Calculated properties

According to SevenNet-l3i5 (machine-learned potential), Mn3FeNi12 (P4/mmm, tetragonal) ((001)-plane biaxial strain: +1.5%) has a strain energy of 2.851 meV atom⁻¹ and a ⟨σ∥⟩ (tension positive) of 2.636 GPa.
At the GFN1-xTB (tight binding) level, a 2D slab of WMoSe4 (+1% equibiaxial in-plane strain) shows a calculated minimum direct band gap of 1.516 eV.
According to GGA-PBEsol, Cd4HgS5 (Imm2, orthorhombic) ((001)-plane biaxial strain: +2%) has a CBM effective mass of 0.08 mₑ.
At the GGA-PBEsol level, Sr2HfMnO6 (P4/mmm, tetragonal) (at the lattice parameters of Sr2HfTiO6) shows a maximum local spin moment of 2.726 μB.
Experiment gives Ta (Im-3m) a volume of 18.06 Å³/atom (diffraction). At the GGA-PBE level, Ta (Im-3m) shows a volume of 18.3 Å^3/atom.
As measured, TiO2 (anatase, I41/amd) has a refractive index of 2.55 (visible). As measured, TiO2 (rutile, P42/mnm) has an electronic permittivity of 7. According to GGA-PBEsol, TiO2-II (Pbcn) has a min. optical phonon freq. at Γ (imag. as negative) of 147.1 cm⁻¹, a relative permittivity εr (electronic contribution, averaged over directions) of 7.510 and a mean long-wavelength refractive index of 2.740.
According to EAM (force field), CoCu (P-6m2) (remark: without LO-TO splitting) has an ω_max(Γ) of 294 cm⁻¹.
At the SevenNet-l3i5+D3(BJ) (machine-learned potential) level, K4SbTaO6 (P3, trigonal) shows a bulk elastic modulus of 43 GPa.